1. Co2NiB (C2): DFT-HSE06 electronic density of states near the Fermi level (within about 0.4 eV) 0.249 states/eV per atom, spin polarization ratio near the Fermi energy -17.37 %, highest spin moment of any atom 2.058 μ_B
2. Sc2Ni3Zn(10-10) slab (P6_3/mmc), 12.9 Å film: DFT-r2SCAN electronic density of states near the Fermi level (within about 0.2 eV) 0.674 states/eV per atom
3. BaNiCu2 (R-3m): r2SCAN+rVV10 enthalpy of formation 0.03 eV per atom
4. Be3ZnS2Se2 (Cmm2): DFT-r2SCAN unit cell dimension a 7.271 Å, b-axis lattice constant 7.294 Å, c 5.146 Å
5. Al5PSb4 (Imm2): DFT-PBEsol (remark: doubtful) low-frequency dielectric constant 13.2
6. Zr3Pd4Sb2As2 (I-42m): DFT-HSE06 CBM effective mass 0.27 m₀
7. Ga2SeS (Imm2): DFT-r2SCAN (remark: doubtful) CBM effective mass 0.48 m₀
8. K2BaMnV2O8 (P-3m1), neutral O-site vacancy (v_O) (2-fold site), 28-atom cell: vdW-DF total spin magnetic moment of the cell 10 μ_B, highest spin moment of any atom 4.441 μ_B
9. BaNbRhO6 (P312): DFT-PBEsol bulk modulus 93 GPa
10. TiSe2 (P63/mmc), sheet, 1 layer: r2SCAN+rVV10 (remark: doubtful) E_vac − EF 5.42 eV
11. Ni3AuIn8 (Ibam): DFT (LDA) electronic density of states near the Fermi level (within about 0.4 eV) 0.474 states/eV per atom
12. V7Ge (I4/mmm): AM05 (remark: doubtful: it includes the strain energy of another functional's geometry) enthalpy of formation -0.13 eV per atom
13. zinc-blende ZnO, Zn-site Sn (Sn_Zn), 1 in 16: DFT-r2SCAN unit cell dimension a 4.598 Å, average distance from the dopant site to its 4 nearest neighbors 2.168 Å, volume change per atom 3.028 %
14. Sr2Zn3InGe4 (P-4m2): MN15-L electronic density of states near the Fermi level (within about 0.4 eV) 0.225 states/eV per atom
15. Ru2CoNi2Al5(110) slab (P4mm), 4.2 Å film: DFT-PBEsol electronic density of states near the Fermi level (within about 0.2 eV) 1.052 states/eV per atom
16. PdNi4Cu4 (I4/mmm): DFT-HSE06 theoretical Eg 0.00 eV
17. triiron silicide (Fe3Si) (Fm-3m): WC electronic density of states near the Fermi level (within about 0.4 eV) 0.932 states/eV per atom, spin polarization ratio near the Fermi energy 24.92 %, highest spin moment of any atom 2.373 μ_B [measured: ordered moment = 1.35 μB (DO3 ordered, for Fe, polarized neutron diffraction)]
18. CsK2At3(10-10) slab (P-3m1), 9.0 Å film: DFT-r2SCAN CBM depth below vacuum 1.81 eV
19. In8Te3Se2S3 (Cm), neutral Te-site vacancy (V_Te) (site 1 of 3), 48-atom cell, from the pure elements: PET-OMat-S (machine-learned potential) formation energy E_f 0.60 eV
20. RhInBi (F-43m): r2SCAN+SOC electronic density of states near the Fermi level (within about 0.2 eV) 0.397 states/eV per atom, ⟨vF⟩ 7.028 10⁵ m/s
21. NiHfAs2, (001) film, about 13 Å thick (on the ordered crystal's own axes), with Sb for the outermost As: SCAN+rVV10 E_vac − EF 4.58 eV
22. K2SrThS4 (P2/m), neutral K-site vacancy (V_K) (site 2 of 2), 48-atom cell: DFT-HSE06 theoretical width of the largest electronic gap close to EF 3.264 eV, theoretical energy gap between occupied and unoccupied states 0.000 eV
23. MnFe2Ni4Ga (Amm2): DFT-r2SCAN bulk modulus 168 GPa
24. Co5Ni4 (I4/mmm): optPBE-vdW total spin magnetic moment of the cell 31.44 μ_B, highest spin moment of any atom 1.648 μ_B
25. CaFeCoC2 (I-4m2), Cd substituting for Ca, 1 in 5: DFT (LDA) electronic density of states near the Fermi level (within about 0.4 eV) 0.414 states/eV per atom
26. Ag8Sb(100) slab (I4/mmm), 8.7 Å film: r2SCAN+SOC electronic density of states near the Fermi level (within about 0.2 eV) 0.270 states/eV per atom
27. calcium pyroniobate (Ca2Nb2O7) (Fd-3m), Nb-site Fe (Fe_Nb), 1 in 8: DFT-HSE06 theoretical energy gap between occupied and unoccupied states 0.649 eV, total spin magnetic moment of the cell 3 μ_B, highest spin moment of any atom 2.759 μ_B
28. K3LaF6 (C2/m): DFT-PBEsol θD^el 234.9 K
29. Mg5AgSn4(110) slab (P4/mmm), 4.7 Å film: DFT-r2SCAN average nearest-neighbor distance 2.938 Å, z_max − z_min of the slab's atomic positions 3.050 Å, minimum interatomic distance 2.773 Å
30. CuAu-ordered Ga2AsSb: DFT (LDA) cell volume per atom 25.0 Å3/atom
31. W4Mo4CoNi (P1): EAM (force field) cell volume per atom 15.2 Å3/atom
32. TaNi3 (P63/mmc): DFT-PBEsol electronic density of states near the Fermi level (within about 0.4 eV) 0.520 states/eV per atom